Crystal	Symmetry	System	Functional	Remark	Result	expt.
Hf5N5O2	C2/m	neutral N-site vacancy (site 2 of 3), 36 atoms/cell	r2SCAN	-	density of states within about 0.4 eV of the Fermi energy 0.123 states/eV per atom	-
ordered ZnS0.8Se0.2	R3m	-	Stillinger-Weber (force field)	-	bulk modulus K 83 GPa	-
orthorhombic germanium monosulfide	-	two-dimensional structure, 1 ML	LDA	-	EA 3.6 eV	GeS (Pnma): electron affinity = 4.11 eV (photoemission ionisation energy minus band gap)
ZnPbS2	R3m	F dopant on a S site (3-fold site), 1 of 14 replaced	SevenNet-l3i5 (machine-learned potential)	doubtful: it includes the strain energy of another functional's geometry	ΔE_sub -1.5 eV	-
nickeline (nickel arsenide)	-	(11-20) surface plane, 3.6 Å thin film	revPBE	doubtful: it includes the strain energy of another functional's geometry	surface energy 0.5 J/m2	-
diamond (carbon)	-	(111) surface plane, d_slab = 4.1 Å, hydrogen termination	r2SCAN	-	EA 0.7 eV	-
cobalt monoboride (CoB)	Pnma	(001) surface plane, 3.9 Å thin film	LDA	-	density of states within about 0.2 eV of the Fermi energy 1.124 states/eV per atom	-
cuprite copper(I) oxide	-	(111) surface plane, 10.0 Å thin film	rigid-ion Morse (force field)	-	surface energy 0.7 J/m2	-
TaNbN	P4/nmm	(100) surface, 6.2 Å film	LDA	-	work function φ 3.4 eV	-
α-quartz-type carbon dioxide	-	(0001) surface plane, 6.1 Å thin film	PBE	-	EA 4.1 eV	-
ordered Sc0.5In0.5N	R-3m	-	PBE	-	formation energy from the elements -0.8 eV per atom	-
wurtzite silicon carbide	-	(11-20) surface plane, d_slab = 9.2 Å, hydrogen termination	PBEsol	-	EA 2.4 eV	-
HfSiO4	I-4m2	neutral O vacancy, under +1% of biaxial strain in the (001) plane (on the ordered crystal's own axes), 24-atom cell	PBE	-	displacement d_max of the most displaced host atom 0.322 Å	-
NaMgF3	Pnma	(100) surface, 5.5 Å film	PBEsol	-	EA 1.9 eV	-
rock salt zirconium carbide	Fm-3m	(001) surface plane, 11.8 Å thin film	LDA	-	density of states within about 0.2 eV of the Fermi energy 0.177 states/eV per atom	-
TiZrHfGeO8	I-4	neutral O self-interstitial, 24-atom supercell, referenced to the pure elements	r2SCAN	doubtful: it includes the strain energy of another functional's geometry	E_f 2.4 eV	-